We ran DFT (PBEsol) on Ti3W2Al11 (space group No. 99) and found that its heat of formation is -0.29 eV/atom.
We ran DFT (LDA) on sinoite (Si2N2O) (+2% uniaxial strain along [100], other dimensions held) and found that its CBM effective mass is 0.63 m₀.
We ran DFT (PBEsol) on NbAs (space group I41md) (+2% biaxial strain in the (110) plane, other dimensions held) and found that its calculated electronic band gap is 0.00 eV. As measured, unstrained NbAs (I41md) has a band gap of 0 eV (metallic, no gap).
We ran DFT (PBE) on Cd2SeTe (space group R-3m) and found that its cell volume per atom is 26.0 Å^3/atom.